Computed values

- TiO₂-II in Pbcn: DFT (LDA) (remark: doubtful: it includes the strain energy of another functional's geometry) formation energy per atom -3.4 eV/atom; vs observed: TiO2 (phase not stated): formation enthalpy -944.7 kJ/mol, or -3.264 eV/atom (298 K)
- titanium aluminum arsenide (TiAlAs) in Fdd2, (001) plane strained biaxially by +2.4%: DFT-r2SCAN cell length a 5.143 Å, cell parameter along the b axis 9.041 Å, c lattice constant 8.443 Å, volumetric mass density 5.068 g cm⁻³, average nearest-neighbor distance 2.687 Å, minimum distance from Ti to its nearest neighbors 2.683 Å
- MgZn2Te3 in Imm2, +3% biaxial strain in the (001) plane, other dimensions held: HSE06+D3(BJ)-ATM calculated E_g (direct) 2.161 eV
- CdHgZn2S4 in Cm, -1% biaxial strain in the (100) plane: DFT-PBE calculated bandgap energy 0.9 eV
- D019 Ti₃Ga: DFT (LDA) V/N 15 Å3/atom; vs observed: volume 16.54 Å³/atom (diffraction)
- CsRbSiBrI5 in Imm2, +1.6% biaxial strain in the (001) plane: DFT-r2SCAN (remark: doubtful) hole conductivity effective mass (directional harmonic mean) 0.914 m0
- Ti₂ZrS₃Se₃ in P3m1, uniaxial strain ∥ [1-100]: +4.5%, transverse dimensions constant: DFT (LDA) (remark: doubtful) electronic density of states near the Fermi level (within about 0.2 eV) 0.211 states/eV per atom
- 1T-HfSe₂ in P-3m1, (0001) plane strained biaxially by +3%: PBE+D3(BJ) strain energy E_s 17.75 meV atom⁻¹, mean in-plane normal stress in the tension-positive convention 3.769 GPa